DFT results

Task: estimate the MS2 result for ScAl$_{2}$CNO (space group R-3m).
Answer: calculated band gap E$_{g}$ 0.6 eV

Task: estimate the MACE-MPA-0 (machine-learned potential) result for Co$_{4}$Ni$_{3}$Ru (space group P2/m).
Answer: K$_{0}$ 222 GPa

Task: estimate the GGA-PBEsol result for ScAg$_{2}$GaS$_{4}$ (space group P1).
Answer: enthalpy of formation -0.8 eV atom⁻¹

Task: estimate the GGA-PBEsol result for CsMgIrCl$_{6}$ (space group P312).
Answer: K$_{0}$ 20 GPa

Task: estimate the r²SCAN result for MnFeSn (space group Pnma).
Answer: net spin moment 1.9 μB/atom

Q: What does WC give for MnWN$_{2}$ (space group P6$_{3}$/mmc) (remark: doubtful: it includes the strain energy of another functional's geometry)?
A: The enthalpy of formation is -0.7 eV atom⁻¹.

Task: estimate the r2SCAN-L result for Ti$_{8}$AgPdZn$_{2}$ (space group I4/mmm) (+1% uniaxial strain parallel to [001]).
Answer: average DOS within approximately ±0.4 eV of the Fermi level 0.757 states/eV per atom

Task: estimate the MS1 result for AlMo3 (space group Immm).
Answer: V/N 15 A^3/atom

Q: What does r²SCAN give for TaCu$_{3}$Al (space group Cmcm)?
A: The average DOS within approximately ±0.2 eV of the Fermi level is 0.347 states/eV per atom, the G$_{VRH}$ is 60.07 GPa, the Young's modulus (Voigt–Reuss–Hill average) is 161.6 GPa, the Poisson's ratio (Voigt–Reuss–Hill average) is 0.345, the polycrystalline longitudinal elastic wave velocity v$_{l}$ is 5.064 km s⁻¹ and the aggregate shear-wave velocity V$_{S}$ is 2.462 km s⁻¹.

Task: estimate the r²SCAN result for Tl$_{3}$TeO$_{3}$F$_{3}$ (space group R3).
Answer: enthalpy of formation -1.5 eV atom⁻¹

Task: estimate the CHGNet 0.3.0 (machine-learned potential) result for SrPbH$_{2}$O$_{2}$ClBr (space group P3m1).
Answer: V/N 20 A^3/atom

Task: estimate the HSE result for YAuSi (space group P6$_{3}$/mmc).
Answer: average DOS within approximately ±0.2 eV of the Fermi level 0.366 states/eV per atom, G$_{VRH}$ 56.74 GPa, Young's modulus (Voigt–Reuss–Hill average) 144.2 GPa, second-order elastic constant C$_{11}$ 226.9 GPa, second-order elastic constant C$_{12}$ 84.08 GPa and second-order elastic constant C$_{13}$ 65.79 GPa

Task: estimate the DD-r2SCANH result for carbon diselenide (space group Cmce) (at p = 4.5 GPa).
Answer: calculated band gap E$_{g}$ 1.8 eV

Task: estimate the HSEsol result for Zr$_{6}$N$_{6}$TeS$_{2}$ (space group P-31m).
Answer: calculated band gap E$_{g}$ 1.0 eV

Q: What does r2SCAN+rVV10 give for C2Cl4N3P (space group Cmcm) (at 0.5 GPa)?
A: The V/N is 18 A^3/atom.

Task: estimate the GGA-PBEsol result for Pb$_{2}$CdS$_{2}$Se (space group Imm2) ([001], [100] shear strain component = +1.5%).
Answer: effective mass of electrons 0.17 m_e

Q: What does rev-vdW-DF2 give for ZrS2O8 (space group C2/m) (on the lattice of PtS2O8)?
A: The median optical transition energy is 10.12 eV.

Task: estimate the HSE06+D3 result for C4H3N3 (space group Pc) (+4.5% uniaxial strain along [001]).
Answer: V/N 11 A^3/atom
When unstrained C4H3N3 (Pc) is measured, the volume is 10.74 Å³/atom (158 K, diffraction).

Task: estimate the HLE17 result for carbon dioxide (space group Pbcn) (at p = 1 GPa) (remark: doubtful).
Answer: orientationally averaged effective hole mass (harmonic average) 3.877 m_e

Task: estimate the GGA-PBEsol result for Sr$_{2}$AuSb (space group Fm-3m).
Answer: calculated band gap E$_{g}$ 0.5 eV

Task: estimate the HSE result for BaCaAl$_{4}$Se$_{4}$Te$_{4}$ (space group C222).
Answer: calculated band gap E$_{g}$ 2.8 eV

Q: What does r²SCAN give for BeCaO$_{2}$ (space group I-42d)?
A: The energy at which optical absorption first reaches 10 per micrometre is 6.237 eV, the spectral reflectance at 589 nm is 9.195 %, the real part of the complex refractive index at 589 nm is 1.870, the imaginary refractive index (589 nm) is 0.000, the real part of the complex refractive index at 193 nm is 2.596 and the imaginary refractive index (193 nm) is 0.330.

Task: estimate the r²SCAN result for Ni2S (space group Cmcm).
Answer: average DOS within approximately ±0.2 eV of the Fermi level 0.913 states/eV per atom

Task: estimate the LDA result for SnPtS$_{3}$Te (space group P3m1) (+0.8% uniaxial strain parallel to [11-20]).
Answer: average DOS within approximately ±0.2 eV of the Fermi level 0.246 states/eV per atom

Task: estimate the EAM (force field) result for Ni$_{2}$CuTi$_{5}$ (space group Imm2).
Answer: lowest zone-center optical phonon frequency (negative if imaginary) 114.5 cm⁻¹

Q: What does HSE give for Rb2CuRhF6 (space group Fm-3m)?
A: The density is 4.964 g/cm3, the average distance from each atom to its closest neighbor is 2.220 angstrom, the unit cell dimension a is 8.453 angstrom and the average Cu-site bond length (6 nearest neighbors) is 2.228 angstrom.

Task: estimate the r²SCAN result for SrBa$_{2}$YTe$_{4}$ (space group P2/m) (keeping the SrCa$_{2}$YTe$_{4}$ lattice).
Answer: average DOS within approximately ±0.2 eV of the Fermi level 0.256 states/eV per atom, G$_{VRH}$ 29.61 GPa, Young's modulus (Voigt–Reuss–Hill average) 78.01 GPa, Poisson's ratio (Voigt–Reuss–Hill average) 0.317, polycrystalline longitudinal elastic wave velocity v$_{l}$ 4.246 km s⁻¹ and aggregate shear-wave velocity V$_{S}$ 2.197 km s⁻¹

Q: What does DD-PBE0 give for LuSF (space group R-3m) ([0001], [11-20] shear strain component = +3.38%)?
A: The calculated band gap E$_{g}$ is 3.8 eV.

Q: What does r²SCAN give for LaCuP (space group P6$_{3}$/mmc) (remark: without LO-TO splitting)?
A: The highest-frequency Γ mode without LO–TO splitting is 303 cm⁻¹.

Task: estimate the HSE12 result for Y2HgAl (space group P4/mmm).
Answer: average DOS within approximately ±0.2 eV of the Fermi level 0.285 states/eV per atom and Fermi-surface average of v$_{F}$ 7.117 10⁵ m/s

Task: estimate the r2SCAN+rVV10 result for IrPt$_{2}$PdSi$_{4}$ (space group Pm) (uniaxial strain ∥ [001]: -2.4%, transverse dimensions constant).
Answer: calculated band gap E$_{g}$ 0.0 eV

Q: What does GGA-PBEsol give for 2H-barium nickelate (-1% isotropic strain within the (11-20) plane)?
A: The orientationally averaged effective hole mass (harmonic average) is 1.987 m_e, the strain-induced change in total energy is 2.017 meV atom⁻¹ and the average of the two in-plane principal stresses (tension taken as positive) is -2.254 GPa.